Calculated properties

H6 Li1 Na2 Pd1 (space group Fm-3m, no. 225)
functional: r2SCAN
formation energy: -0.24 eV/atom

O6 S1 U1 (space group P42/m, no. 84), compare: structure
functional: LDA
volume in LDA: 13.84 Å³ per atom
formation energy in LDA: -2.423 eV per atom
expt.: O6 S1 U1 (phase not stated): formation enthalpy -1888 kJ/mol, or -2.446 eV/atom (298 K); O6 S1 U1 (P21/c): volume 15.08 Å³/atom (diffraction)

BaRhSn3 (space group I4mm)
functional: r2SCAN
volume: 26.6 Å³/atom

Ga1 Pt1 Se1 (space group P21/c, no. 14)
functional: r2SCAN
volume: 18.8 Å³/atom

Be2 F5 Rb1 (space group R32, no. 155)
functional: r²SCAN, of the electrons alone, at long wavelengths
refractive index: 1.336
birefringence: 0.001
expt.: Be2 F5 Rb1 (phase not stated): refractive index 1.332 (mean index)

Al3 Mg1 Sr2 (space group P63/mmc, no. 194)
functional: r2SCAN
width of the hyperbolic range of photon energy: 0.00 eV
chroma C*: 3
lightness L*: 82
redness a*: 1
yellowness b*: 2
least plasma energy over polarisations: 3.01 eV

B1 Be1 Ta1 (space group Pmmm, no. 47)
functional: r2SCAN
density: 11.22 g/cm³
energy above competing phases: 56 meV/atom
cohesive energy: 6.65 eV/atom
states at Fermi level: 0.08 per eV per atom

O6 Tl1 U1 V1 (space group P21/c, no. 14)
functional: r2SCAN
formation energy: -2.62 eV/atom

N6 Sc1 Ta3 (space group R-3, no. 148)
functional: r2SCAN
magnetic moment: 0.00 μB/atom

CsCl-type ScCd
functional: r²SCAN+rVV10
density: 6.06 g/cm³
energy above competing phases: -65 meV/atom
cohesive energy: 3.10 eV/atom
states at Fermi level: 0.80 per eV per atom

CaPd2Ge2 (space group I4/mmm)
functional: r2SCAN
volume: 18.8 Å³/atom

Ra1 S3 V1 (space group P63/mmc, no. 194)
functional: time-dependent r²SCAN
main peak of electron energy loss by TDDFT: 23.0 eV

Br6 In3 Li1 (space group Fm-3m, no. 225)
functional: r²SCAN+rVV10
calculated Kane energy of the transition across the least direct gap: 0.00 eV

Ca1 Na4 Sb2 (space group R-3m, no. 166)
functional: r²SCAN+rVV10
remark: without LO-TO splitting
highest zone-center phonon: 224 cm-1

In1 Mg1 Pd1 (space group F-43m, no. 216)
functional: r2SCAN
density: 6.45 g/cm³
energy above competing phases: 52 meV/atom
cohesive energy: 3.23 eV/atom
states at Fermi level: 0.44 per eV per atom

Ge1 Mo1 Ru1 (space group F-43m, no. 216)
functional: HSE06
calculated band gap: 0.09 eV

I3 P1 Pb1 Zn2 (space group Pm, no. 6)
functional: r²SCAN+rVV10
magnetic moment: 0.00 μB/atom

BaSeO3 (space group Pnma), no spin
functional: r2SCAN
density: 4.96 g/cm³
cohesive energy: 4.66 eV/atom

Mg1 Na1 O4 P1 (space group Pca21, no. 29)
functional: r²SCAN+rVV10
calculated band gap: 5.25 eV

ordered Sr0.5Ca0.5Tl7 (space group P-6m2, no. 187)
functional: r2SCAN
density: 10.39 g/cm³
energy above competing phases: 18 meV/atom
cohesive energy: 2.20 eV/atom
states at Fermi level: 0.53 per eV per atom

ZnCN2 (space group I-4m2), element: N
functional: the Bethe-Salpeter equation for an X-ray absorption spectrum (on r²SCAN's bands)
cross-section at the first peak of the N K edge by the Bethe-Salpeter equation: 3.518 Mb

Be2Zn2P3 (space group R-3m)
functional: r2SCAN
phonon-limited resistivity at 300 K along the best direction in r2SCAN: 20.29 μΩ cm
ratio of the highest to the lowest resistivity by direction in r2SCAN: 12.77
phonon-limited resistivity at 77 K by Ziman's formula in r2SCAN: 3.35 μΩ cm
rise of the phonon-limited resistivity with temperature at 300 K: 0.42 % per K
Drude lifetime of the electrons at 300 K in r2SCAN: 12.3 fs
plasma energy in r2SCAN: 3.69 eV

Ba9H4F14 (space group I4mm)
functional: r2SCAN
magnetic moment: 0.00 μB/atom

Cu1 Fe3 O6 (space group C2/m, no. 12)
functional: r²SCAN+U
calculated band gap: 0.00 eV